Computed values

BaCuPO4 [I-4, No. 82] was studied in LAK (remark: doubtful: it includes the strain energy of another functional's geometry), where its ΔE_f equals -2.41 eV/atom.
Hf5Ga3 [P63/mcm] was studied in optB86b-vdW, where its DOS within ~0.4 eV of E_F equals 0.753 states/eV per atom.
Ga4AlInN6 [Cmmm, No. 65] (-1.6% [001] uniaxial strain) was studied in rev-vdW-DF2, where its volume equals 10.2 Å³/atom.
Within HLE16, Al4Si2SeS [P1] is found to have an effective mass of electrons of 0.29 m₀.
Within r2SCAN+D3(BJ), Ga6S2Se2Te5 [C2/m, No. 12] is found to have a ΔE_f of -0.41 eV/atom.
VNiGe [P-6m2] (+4.5% shear strain between [0001] and [1-100]) was studied in DFT (r2SCAN), where its calculated band gap equals 0.00 eV.
IrPtCuAl3 [Cmmm, No. 65] was studied in DFT (r2SCAN), where its D_calc equals 10.78 g/cm3, its nearest-neighbor distance averaged over all atoms equals 2.560 angstrom, its a equals 4.186 angstrom, its cell parameter along the b axis equals 12.60 angstrom, its lattice parameter c equals 12.43 angstrom and its average Ir-site bond length (14 nearest neighbors) equals 2.763 angstrom.
SrNi2P2 [I4/mmm, No. 139] ((110) in-plane biaxial strain of +1.2%) was studied in DFT (r2SCAN), where its perpendicular strain ε_⊥ along the (110) normal equals -1.104 %.
BaNb2O6 [Pmma] was studied in DFT (r2SCAN) (remark: doubtful), where its m_h* (harmonic average over directions) equals 2.117 m₀.
PbCdTe2 [R3m, No. 160] was studied in PET-OMat-S (machine-learned potential), where its ΔE_f equals -0.33 eV/atom.
Sc6HfGeN [F-43m, No. 216] was studied in PET-OMat-S (machine-learned potential), where its ΔE_f equals -0.48 eV/atom.
SnGa4S7 [Pc] was studied in MACE-MPA-0+D3(BJ) (machine-learned potential), where its volume equals 23.3 Å³/atom. Experimentally, SnGa4S7 (Pc) has a volume of 22.91 Å³/atom (293 K, diffraction).